Computed values

compound & symmetry & case & method & calculated energy gap [eV] & experimental value \\
\hline
Tl4SiGe3P4 & Cm & - & HSE & 0.00 & - \\
Mo3RhAl4 & Cmmm & on the lattice of Ru3RhAl4 & HSE & 0.00 & - \\
AgHg$_2$InSe$_3$S & Cm & - & HSE & 0.51 & - \\
Rb$_2$AlGaSiGe & Cm & - & r2SCANh & 0.72 & - \\
Ba$_4$SrO$_5$ & I4/m & +3.38% shear strain between [110] and [001] & MN15 & 4.95 & - \\
Zr$_8$TaW & P-1 & - & HSE & 0.00 & - \\
CsNaSe & P-6m2 & on the lattice of CsNaS & DD-PBE0 & 3.39 & - \\
hexagonal diamond Si & P63/mmc & +1% uniaxial strain along [0001] & HLE17 & 1.54 & unstrained Si (4-layer polytype, P63/mmc): band gap 1.2 eV (optical transmission) \\